First-principles data

At the PET-OMat-S (machine-learned potential) level, CoCrGe2 (P2_1, monoclinic) (uniaxial strain ∥ [001]: -1%) shows a volume per atom of 13.1 Å³/atom.
According to PBEsol, WMoO6 (P4cc, tetragonal) ((110)-plane biaxial strain: +2%, cell clamped out of plane) (remark: doubtful) has an electron band mass of 0.24 m_e.
At the r2SCAN level, Cs3KRb2Cl3Br3 (Cmm2, orthorhombic) ((010)-plane biaxial strain: +3.6%, cell clamped out of plane) shows an electron band mass of 0.37 m_e.
At the GFN1-xTB (tight binding) level, Ge2Si (Pmn2_1, orthorhombic) shows a Voigt–Reuss–Hill shear modulus of 37.09 GPa, an isotropic Young's modulus in the Voigt–Reuss–Hill (VRH) scheme of 95.32 GPa, a Poisson's ratio νH in the Hill approximation of 0.285, an empirically estimated Vickers hardness of 5.601 GPa and a longitudinal wave velocity of the polycrystalline aggregate of 5.499 km s⁻¹.
At the PBEsol level, Cs3ZnCl5 (I4/mcm) shows a volume per atom of 33.2 Å³/atom. In experiments on it, the volume is 34.39 Å³/atom (292 K, diffraction).
At the AM05 level, Ta4Co7Cu (C2/m, monoclinic) shows a volume per atom of 12.3 Å³/atom.
At the PBE level, Y2GeSiO7 (Pm, monoclinic) (+2% (001) biaxial strain) shows a distance from yttrium to the furthest atom in its first coordination sphere of 2.532 Å and a perpendicular strain ε⊥ along the (001) normal of -1.349 %.
At the r2SCAN level, NiSi (P6_3/mmc, hexagonal) shows a volume per atom of 15.1 Å³/atom. When NiSi (Pnma) is measured, the volume is 12.10 Å³/atom (diffraction).